Computed values

compound	symmetry	system	functional	volume per atom [Å³ per atom]	experimental value
S2SeSnZn2	P3m1, no. 156	-	DFT (LDA)	22	-
Ge3Hf4Si	Pm, no. 6	-	AM05	17	-
KRhSe2	R-3m	-	DFT-HSE06	23	-
Pt3Si2	R-3m, no. 166	-	optPBE-vdW	17	-
FeIrPtTi	Pmmm, no. 47	-	DFT-PBEsol	14	-
Sc3NiCu2	Cmmm	at 2 GPa	DFT-PBEsol	16	-
NaCl-type indium arsenide	-	-	optB88-vdW	24	InAs (F-43m): volume = 27.79 Å³/atom (diffraction)
HfN2W	P-6m2, no. 187	-	DFT-r2SCAN	13	-
AlInSe2	I4/mcm, no. 140	-	MS2	25	-
CsNaO2Pd	C2/m, no. 12	-	DFT-HSE06	20	-
GeNb5	Cmmm, no. 65	-	DFT-r2SCAN	17	-
InSe4Ta	P2/c, no. 13	uniaxial [100] strain of +1%	DFT-r2SCAN	25	-